{"compound": "LiSc2Mg5", "space_group": "I4/mmm", "method": "DFT-r2SCAN", "interband ε2 (0.5 eV)": 37, "interband ε2 (0.75 eV)": 32, "interband ε2 (1 eV)": 35, "interband ε2 (1.25 eV)": 21, "interband ε2 (1.5 eV)": 17, "interband ε2 (2 eV)": 16}
{"compound": "orthorhombic Cr₃Zr₂Si", "space_group": "Cmcm", "method": "DFT-r2SCAN", "shear modulus [GPa]": 71.9, "Young's modulus [GPa]": 175, "Poisson ratio": 0.22, "density [g/cm³]": 6.20, "hydrostatic bulk modulus [GPa]": 104, "universal anisotropy index": 0.14}
{"compound": "tetragonal ZnPt₃Mn₂", "space_group": "P4/mmm", "method": "DFT-r2SCAN", "sizes of spin moments (with spin-orbit coupling, Mn) [μB]": 4.01}
{"compound": "tetragonal W₂ZnCuSr₄O₁₂", "space_group": "P4/m", "method": "DFT-r2SCAN", "shear modulus [GPa]": 45.7, "Young's modulus [GPa]": 124, "Poisson ratio": 0.36, "density [g/cm³]": 6.95, "hydrostatic bulk modulus [GPa]": 147, "universal anisotropy index": 1.1}
{"compound": "rhombohedral FeF₃", "space_group": "R3̄", "method": "r²SCAN+U+rVV10", "energy of formation [eV per atom]": -2.51, "experimental value": "FeF3 (trigonal, R-3c): formation enthalpy = -1042 kJ/mol"}
{"compound": "orthorhombic PdNiMgO₄", "space_group": "Imma", "method": "r²SCAN+U", "mean Bader charge (Mg) [e]": 1.75, "mean Bader charge (Ni) [e]": 1.33, "mean Bader charge (Pd) [e]": 1.50, "mean Bader charge (O) [e]": -1.14}
{"compound": "monoclinic CrV₂P₃O₁₂", "space_group": "C2/c", "method": "r²SCAN+U", "elastic constant (C46) [GPa]": 5.8}
{"compound": "orthorhombic CoHoGe", "space_group": "Pnma", "method": "DFT-r2SCAN", "largest spin moment within a sphere without 4f moments [μB]": 1.28, "mean spin splitting in the top 1 eV of filled states [eV]": 0.033, "mean spin splitting in the bottom 1 eV of empty states [eV]": 0.053, "largest spin polarisation of a current [%]": 20, "best other order less best altermagnet [meV per magnetic atom]": 0.8}
{"compound": "monoclinic Cu₂PtMg₈", "space_group": "C2/m", "method": "DFT-r2SCAN", "plasma frequency [eV]": 6.06, "rms Fermi velocity [×10⁵ m/s]": 8.85, "resistivity times mean free path [×10⁻¹⁶ Ω m²]": 12.5, "lowest plasma frequency [eV]": 5.33, "highest plasma frequency [eV]": 6.43, "resistivity times mean free path along best axis [×10⁻¹⁶ Ω m²]": 11.3}
{"compound": "Sr5As4", "space_group": "Cmce", "method": "r²SCAN+rVV10", "mean electron mass [electron masses]": 0.99}
{"compound": "tetragonal ZnAu₆", "space_group": "P4/mmm", "method": "DFT-r2SCAN", "states at the Fermi level per eV per atom of its element (Au 5d)": 0.070, "states at the Fermi level per eV per atom of its element (Zn 3d)": 0.005}
{"compound": "tetragonal PuRb₂O₅", "space_group": "P4/mmm", "method": "DFT-r2SCAN", "nearest neighbours (Pu–O) [Å]": 1.86, "nearest neighbours (Rb–O) [Å]": 3.10}
{"compound": "tetragonal TiCs₂I₅Br", "space_group": "I4mm", "method": "r²SCAN+rVV10", "mean Bader charge (Cs) [e]": 0.84, "mean Bader charge (Ti) [e]": 1.79, "mean Bader charge (I) [e]": -0.57, "mean Bader charge (Br) [e]": -0.62}
{"compound": "triclinic RbAs₂F₇", "space_group": "P1", "method": "DFT-r2SCAN", "nearest neighbours (As–F) [Å]": 1.74, "nearest neighbours (Rb–F) [Å]": 2.85}
{"compound": "monoclinic C₈H₁₆", "space_group": "P2₁/c", "method": "r²SCAN+rVV10", "volume [Å³ per atom]": 7.3, "experimental value": "volume = 7.93 Å³/atom (150 K, diffraction)"}
{"compound": "RbPaSeS2", "space_group": "P4/mmm", "method": "r²SCAN+rVV10", "energy of formation [eV per atom]": -1.73}